DFT results

[HSE06] ZrSe3 [P21/m]: computed minimum direct band gap = 1.398 eV
[HSE06] YInTe2Cl2, sheet, +4.8% biaxial strain in its plane: computed minimum direct band gap = 2.705 eV
[GW (G₀W₀@PBE)] wurtzite AlP [P6_3mc], under uniaxial strain of +1% in the [1-100] direction: computed minimum direct band gap = 3.153 eV [measured: unstrained AlP (F-43m): smallest direct gap 3.62 eV (experimental value from Madelung's handbook)]
[PBE] scheelite-type NaO4I [I41/a]: computed minimum direct band gap = 1.914 eV
[PBE] ordered In0.5Ga1.5O3 [Cm], under biaxial strain of -1% in the (010) plane: computed minimum direct band gap = 1.762 eV [measured: In0.5Ga1.5O3 (alloy, monoclinic beta-Ga2O3 type (dominant), C2/m): band gap 4.55 eV (film)]
[r²SCAN] SnPbSTe [Pmm2], +3% biaxial strain parallel to (001), zero out-of-plane strain: computed minimum direct band gap = 0.336 eV
[LDA] ordered MoS1.5Se0.5 [P2_1/m], under uniaxial strain of +1.5% in the [010] direction, other dimensions fixed: computed minimum direct band gap = 1.311 eV
[GW (G₀W₀@PBE)] NbNaO3 [R3m]: computed minimum direct band gap = 4.926 eV [measured: NbNaO3 (Pbcm): smallest direct gap 4.45 eV (295 K, spectroscopic ellipsometry)]
[HSE06] BiSbS3, sheet: computed minimum direct band gap = 1.737 eV
[PBE] cubic AlKO2: computed minimum direct band gap = 2.970 eV
[PBE0@PBE] ordered Ge1.5Si1.5N4 [Pm]: computed minimum direct band gap = 5.379 eV
[PBE0] HfSO5 [Pnma]: computed minimum direct band gap = 6.523 eV
[PBE] AlYO3 [R-3c], under uniaxial strain of -1.2% in the [0001] direction: computed minimum direct band gap = 5.045 eV
[PBE0] ordered In0.5Ga0.5P0.5As0.5 [Pmm2]: computed minimum direct band gap = 1.539 eV
[HSE03] 2H delafossite InCuO2: computed minimum direct band gap = 2.370 eV
[r²SCAN] ordered In0.5Al0.5Sb [P-4m2], under biaxial strain of -0.75% in the (001) plane: computed minimum direct band gap = 0.957 eV